DFT results

## tantalum niobium carbide TaNbC2 (space group P-6m2, hexagonal), (11-20) slab, t_film = 11.0 Å
r²SCAN results
calculated electronic band gap: 0.00 eV

## TiMo3Fe8 intermetallic (space group P3m1, trigonal)
DFT-LDA results
calculated electronic band gap: 0.00 eV

## Cs2K2Ag2SbBi (space group Pm, monoclinic)
PET-MAD-S 1.6 (machine-learned potential) results
bulk elastic modulus: 16 GPa

## YCI (space group C2/m), sheet, 1 layer
GGA-PBEsol results
remark: doubtful: it includes the strain energy of another functional's geometry
enthalpy of formation: -1.01 eV atom⁻¹

## wurtzite cadmium(II) telluride, (11-20) slab, t_film = 13.8 Å
MACE-MPA-0 (machine-learned potential) results
surface formation energy: 0.15 J/m²

## tungsten molybdenum selenide WMoSe4 (space group Pmma, orthorhombic), two-dimensional structure, 4 ML
r2SCAN+rVV10 results
orientationally averaged effective hole mass (harmonic average): 0.825 mₑ

## titanium molybdenum nitride Ti3MoN2 (space group Imm2, orthorhombic), -3% biaxial strain in the (001) plane, {001} in the parent tetragonal cell
r²SCAN results
average DOS within approximately ±0.4 eV of the Fermi level: 0.615 states/eV per atom

## titanium, (10-10) slab, ~13 Å thick, outermost Ti replaced by Nb
DFT-LDA results
average nearest-neighbor distance: 2.664 Å
separation of the outermost nuclei along the surface normal: 11.32 Å
substituent–host NN distance in the slab: 2.802 Å

## In2Ga3As4Sb (space group Cm, monoclinic), (010) slab, t_film = 8.4 Å
revTPSS results
electron affinity χ: 3.91 eV

## zirconium oxide (space group Ccce, orthorhombic), N-on-O substitution, 6.25% N doping, -3.6% biaxial strain in the (110) plane
RPBE results
total magnetization of the cell: 1 μB
maximum local spin moment: 0.612 μB

## CoAg intermetallic, (11-20) slab, ~8 Å thick ({110} of the parent cubic lattice)
DFT-LDA results
average DOS within approximately ±0.2 eV of the Fermi level: 1.260 states/eV per atom
spin polarization around the Fermi energy: -69.83 %
maximum local spin moment: 1.815 μB

## zinc gold germanide ZnAuGe2 (space group Pmn21, orthorhombic), (100) slab, t_film = 6.0 Å
revPBE results
calculated electronic band gap: 0.00 eV

## hafnium titanium nitride HfTiN2 (space group P3m1, trigonal), Mo-on-Hf substitution (site 2 of 3), 1-in-12 replacement
GGA-PBE results
average DOS within approximately ±0.4 eV of the Fermi level: 0.367 states/eV per atom

## cadmium mercury sulfide Cd4HgS5 (space group R3m, rhombohedral), (11-20) slab, t_film = 6.2 Å
r²SCAN results
electron affinity χ: 4.13 eV

## In2Al3P4As (space group R3m, rhombohedral), Ge-on-In substitution (next to 4 P), 1-in-8 replacement
GGA-PBEsol results
remark: doubtful
total magnetization of the cell: 0.149 μB
maximum local spin moment: 0.018 μB

## zirconium mononitride (space group P63/mmc, hexagonal)
GGA-PBE results
average DOS within approximately ±0.2 eV of the Fermi level: 0.260 states/eV per atom

## titanium cobalt copper antimonide Ti2CoCuSb2 (space group R3m, rhombohedral), (11-20) slab, t_film = 8.4 Å
r²SCAN results
average DOS within approximately ±0.2 eV of the Fermi level: 0.570 states/eV per atom

## TiGeO4 (space group P63mc, hexagonal)
GGA-PBEsol results
theoretical density: 2.256 g cm⁻³
lattice parameter a: 5.771 Å
average bond length from Ti to its 4 closest atoms: 1.795 Å

## Mg2AsH (space group P4/mmm, tetragonal), Te-on-As substitution, 1-in-8 replacement
r²SCAN results
remark: doubtful: it includes the strain energy of another functional's geometry
substitution energy E_sub: 0.29 eV

## 2H-tungsten telluride
HSE06@PBE results
calculated electronic band gap: 1.23 eV
expt.: WTe2 (Pmn21): band gap = 0.07 eV (nanostructure, 1 layer, micro-focus laser ARPES at 30-40 K)

## Pt (space group Fm-3m), neutral Pt interstitial, 27-atom cell, from the pure elements
GGA-PBEsol results
remark: doubtful: it includes the strain energy of another functional's geometry
defect formation enthalpy ΔHf: 7.53 eV

## beta-molybdenum monoboride (space group Cmcm, orthorhombic), neutral Mo monovacancy, Mo-rich environment, 28 atoms per supercell
r²SCAN results
remark: doubtful: it includes the strain energy of another functional's geometry
defect formation enthalpy ΔHf: 2.09 eV

## CaZn5B2N6 (space group I4/mmm, tetragonal)
GGA-PBE results
calculated electronic band gap: 0.00 eV

## magnesium iron tin oxide MgFe2SnO6 (space group R3, rhombohedral), Na-on-Mg substitution, 1-in-4 replacement
GGA-PBEsol results
lattice parameter a: 5.152 Å
c lattice constant: 13.81 Å
avg. dopant–NN distance (6 neighbors): 2.265 Å
ΔV_atom/V_atom: 0.383 %

## Al3GaP3As (space group Amm2)
HSE03 results
calculated electronic band gap: 1.77 eV

## Sb2SeTe2 (space group P1, triclinic), neutral Te monovacancy (site 1 of 4), 30-atom host supercell, chemical potentials taken from the elemental phases
PBE+D3(BJ) results
remark: doubtful: it includes the strain energy of another functional's geometry
defect formation enthalpy ΔHf: 1.85 eV

## Sc2S2Se (space group I-4m2, tetragonal), (100) slab, t_film = 11.3 Å
GGA-PBEsol results
vacuum work function: 5.72 eV

## CsCrCl3 (space group C2/m), (010) surface, 14.2 Å film
GGA-PBE results
remark: not the ground state
maximum local spin moment: 3.819 μB

## LiPSe2 (space group Cc, monoclinic), As-on-Se substitution (2-fold site), biaxially strained by +2.4% in the ordered crystal's own (100) plane, 1 out of 16
GGA-PBE results
lattice parameter a: 12.29 Å
b: 5.703 Å
c lattice constant: 5.667 Å
avg. dopant–NN distance (2 neighbors): 2.349 Å
ΔV_atom/V_atom: 0.259 %

## K4Na4O2I3Cl (space group Amm2, orthorhombic)
r²SCAN results
remark: doubtful: the cell and its end members may not have kept one structure
excess enthalpy over a mechanical mixture of I4/mmm K2Na2OI2 and I4/mmm K2Na2OCl2: 9.620 meV per atom

## HfZrSn4S8Se4 (space group P1, triclinic), neutral S monovacancy (site 8 of 8), calculated in a cell of 36 atoms
r2SCAN+D3(BJ) results
mean outward NN displacement Δr around the defect: 0.021 Å
max. displacement of host atoms: 0.678 Å

## B2 TiRu (space group Pm-3m, cubic), (110) slab, t_film = 10.8 Å
r2SCAN+rVV10 results
average DOS within approximately ±0.2 eV of the Fermi level: 0.614 states/eV per atom